C4H6O2 (P21/c): theory against experiment

Volume: calculated: HSE06+D3 8.65 Å³/atom; PET-OMat-S+D3(BJ) (machine-learned potential) 8.593 Å³/atom; r2SCAN+D3(BJ) 8.356 Å³/atom; rVV10 8.351 Å³/atom | expt.: 8.96 Å³/atom (180 K, diffraction)